Computed values

Calculations on MoZrSe4 (P-6m2) (-1% biaxial strain in the (0001) plane) with GFN1-xTB (tight binding) (remark: doubtful: it relaxed to a cell whose proportions differ from the given one's by over 8%) yield a calculated min. direct gap of 0.367 eV.
With r²SCAN, we obtain for AlGaIn3P5 (Imm2) (sheared by +5.4% between the [100] and [010] axes) a calculated min. direct gap of 1.435 eV.
With PBEsol+SOC, we obtain for MoTi (Cmmm) a density of electronic states g(E) within roughly 0.2 eV on either side of the Fermi level of 1.071 states/eV per atom and an avg. Fermi velocity vF of 4.842 10⁵ m/s.
Calculations on trigonal tellurium (uniaxially strained by +1.5% along [11-20]) with LDA yield a V/N of 32.3 Å³ per atom. Experimentally, unstrained Te (P3121) has a volume of 33.99 Å³/atom (diffraction).
With GGA-PBEsol, we obtain for hexagonal zinc selenide a G_VRH of 28.10 GPa, a VRH-averaged elastic modulus E of 73.76 GPa, an elastic stiffness coefficient c11 of 105.7 GPa, an elastic stiffness coefficient c12 of 50.55 GPa and an elastic stiffness coefficient c13 of 38.21 GPa. In experiments on ZnSe (F-43m), the shear modulus is 29.1 GPa and the Young's modulus is 69 GPa.
Calculations on PbSi3C2Ge2 (Amm2) with MACE-MPA-0 (machine-learned potential) (remark: doubtful: it relaxed to a cell whose proportions differ from the given one's by over 8%; without LO-TO splitting) yield a maximum zone-center phonon frequency (no LO-TO splitting) of 701 cm-1.
Calculations on a two-dimensional structure of bismuth telluride (both in-plane lattice constants changed by +2%) with r²SCAN yield a valence band maximum below the vacuum level of 5.70 eV.
With GGA-PBE, we obtain for GaInSbAs (R3m) (remark: without LO-TO splitting) a maximum zone-center phonon frequency (no LO-TO splitting) of 207 cm-1.
Calculations on ordered GaSb0.75P0.25 (P-43m) with WC yield a V/N of 26.8 Å³ per atom.
With GGA-PBE, we obtain for Ru3Ni (Pmmm) (+2% biaxial strain in the (001) plane, other dimensions held) a density of electronic states g(E) within roughly 0.2 eV on either side of the Fermi level of 1.260 states/eV per atom, an avg. Fermi velocity vF of 3.661 10⁵ m/s, an elastic strain energy of 21.25 meV per atom and a mean in-plane stress (negative in compression) of 11.94 GPa.
With GGA-PBEsol, we obtain for Sb10Te3 (R-3m) ((0001)-plane biaxial strain: -1.5%) a length of lattice vector a of 4.251 Å, a unit-cell edge length c of 74.94 Å, a calculated density of 6.797 g/cm³, a nearest-neighbor distance averaged over all atoms of 2.957 Å, a shortest Te–neighbor distance in the first coordination shell of 3.002 Å and a maximum first-shell bond length around tellurium of 3.400 Å. As measured, unstrained Sb10Te3 (R-3m) has a = 4.289, c = 75.51 Å (293 K, diffraction).
With GGA-PBEsol, we obtain for SnSi5C2Ge4 (Pm) a ΔEf of 0.24 eV atom⁻¹.
Calculations on a two-dimensional structure of CdCaCl4 (-3% in-plane uniaxial strain perpendicular to the shortest lattice vector) with RPBE yield a calculated Eg of 4.00 eV.
With EAM (force field), we obtain for FePt2Ni (Cmmm) (+2% biaxial strain in the (001) plane, other dimensions held) an elastic strain energy of 14.01 meV per atom and a mean in-plane stress (negative in compression) of 8.532 GPa.
Calculations on L10 FeNi (P4/mmm) ((110)-plane biaxial strain: +2%) with LDA yield a V/N of 10.5 Å³ per atom. In the lab, unstrained FeNi (P4/mmm) shows a volume of 11.49 Å³/atom (diffraction).
Calculations on Ca2SrF6 (P-3m1) with GGA-PBE yield a hole eff. mass (directional harmonic avg.) of 2.626 m0.
Calculations on RuCoNiSi6 (P3m1) (at 10 GPa) with GGA-PBE yield a density of electronic states g(E) within roughly 0.2 eV on either side of the Fermi level of 0.334 states/eV per atom.
With GGA-PBE, we obtain for ordered Sn0.25Si0.75 (P-4m2) ((110)-plane biaxial strain: +1%) a length of lattice vector a of 4.067 Å, a unit-cell edge length c of 5.848 Å, a calculated density of 3.485 g/cm³, a nearest-neighbor distance averaged over all atoms of 2.465 Å, a shortest Sn–neighbor distance in the first coordination shell of 2.592 Å and a maximum first-shell bond length around tin of 2.592 Å.
Calculations on SnGe2SiO8 (Pm) (uniaxially strained by -3% along [010]) with rSCAN yield an electron band mass of 0.30 m0.
Calculations on B2 ruthenium aluminide ((001)-plane biaxial strain: +2.4%) with MACE-MPA-0 (machine-learned potential) yield an elastic strain energy of 18.61 meV per atom and a mean in-plane stress (negative in compression) of 8.731 GPa.
With HSE06@PBE, we obtain for a sheet of BiSb3Se6 a calculated min. direct gap of 1.359 eV.
Calculations on MnZn6O8 (Fm-3m) with SevenNet-l3i5 (machine-learned potential) yield a lowest ω_opt(Γ) (< 0 if imaginary) of 44.02 cm-1.
Calculations on Al2CoTi (Fm-3m) with MACE-MPA-0 (machine-learned potential) (remark: doubtful: the cell is unstable against strain in DFT) yield a K0 of 144 GPa.
Calculations on Ti2VNbSi4 (Pmmm) with WC yield a calculated Eg of 0.00 eV.